Calculated properties

1. SnSi5 (I-4m2), pressure: 1.5 GPa: WC volume 22.0 Å³/atom
2. NaHSe (R3m): r2SCAN meta-GGA volume 19.3 Å³/atom
3. BaV2As2O11 (R-3m): r²SCAN+D3(BJ) volume 14.0 Å³/atom
4. In4NP3 (P3m1): r²SCAN+rVV10 volume 22.8 Å³/atom
5. SrAuCuSi2 (I-4m2), -0.8% uniaxial strain parallel to [001]: optB88-vdW volume 18.9 Å³/atom
6. Sr2Ag (Pnnm), at 1 GPa: PET-OMat-S (machine-learned potential) volume 41.7 Å³/atom
7. Mg3ZnSTe3 (R3m): PBEsol+D3(BJ) volume 28.7 Å³/atom
8. ScAl2N3 (I-4m2): BEEF-vdW volume 12.0 Å³/atom
9. CaF2 (Fm-3m): DFT (PBEsol) volume 13.3 Å³/atom [experimental value: volume 13.58 Å³/atom (diffraction)]
10. InNbCu4 (F-43m): MACE-MPA-0 (machine-learned potential) volume 14.3 Å³/atom
11. Nb3Au (Pm-3n): DFT-LDA volume 17.0 Å³/atom [experimental value: volume 17.56 Å³/atom (diffraction)]
12. ZrHgSe2 (R3m): PET-MAD-S 1.6 (machine-learned potential) volume 29.1 Å³/atom
13. chalcopyrite-type NaPN2: GAM volume 11.0 Å³/atom [experimental value: volume 10.78 Å³/atom (diffraction)]
14. ZnSiPAs (I212121): r²SCAN-L volume 20.2 Å³/atom
15. CrB-type NbB (Cmcm), +0.8% biaxial strain in the (001) plane: DFT (PBEsol) volume 11.4 Å³/atom [experimental value: unstrained NbB (Cmcm): volume 11.39 Å³/atom (diffraction)]
16. Ni2B (I4/mcm), (001) plane strained biaxially by +1%: HSE03 volume 8.6 Å³/atom [experimental value: unstrained Ni2B (I4/mcm): volume 8.82 Å³/atom (diffraction)]
17. B2 CoFe (Pm-3m), -3% biaxial strain in the (111) plane: HSE06 hybrid DFT volume 11.3 Å³/atom [experimental value: unstrained CoFe (Pm-3m): volume 11.66 Å³/atom (diffraction)]
18. NaHS (C2): PET-OMAD-S (machine-learned potential) volume 21.6 Å³/atom
19. ZrTiV2N2 (Pm): PET-OMat-S (machine-learned potential) volume 12.4 Å³/atom
20. TiRuWN3 (P-6): MACE-MPA-0 (machine-learned potential) volume 9.6 Å³/atom
21. La2RuCuZn4 (Amm2): vdW-DF2 volume 21.8 Å³/atom
22. MgLa2SiO6 (C2/m): MS1 volume 11.1 Å³/atom
23. RbAg3Te2 (P-3m1), (0001) plane strained biaxially by +0.8%: r²SCAN+D4 volume 35.3 Å³/atom [experimental value: unstrained RbAg3Te2 (C2/m): volume 28.47 Å³/atom (diffraction)]
24. HfNb2VN4 (P3m1): MS0 volume 10.3 Å³/atom
25. PtGe2 (Fm-3m): HSE06 hybrid DFT volume 18.1 Å³/atom [experimental value: PtGe2 (Pnnm): volume 17.39 Å³/atom (diffraction)]
26. MgInNO (Pmc21): HSE06 hybrid DFT volume 13.9 Å³/atom
27. ordered TaAs1.5P0.5 (P1): DFT (PBEsol) volume 17.1 Å³/atom
28. GaSb (R-3m), -1% uniaxial strain parallel to [0001]: PET-MAD-S 1.6 (machine-learned potential) volume 28.9 Å³/atom
29. NbNi4Ga (C2/m), (010) plane strained biaxially by +1%: r2SCAN meta-GGA volume 12.2 Å³/atom
30. PbMgCd2Zn2Se6 (Cm): r²SCAN+SOC volume 26.8 Å³/atom
31. TiRu2Al3 (Pm): DFT-LDA volume 14.2 Å³/atom
32. CrSi2 (P4/mmm): WC (remark: not the ground state) volume 13.4 Å³/atom [experimental value: CrSi2 (P6422): volume 12.02 Å³/atom (diffraction)]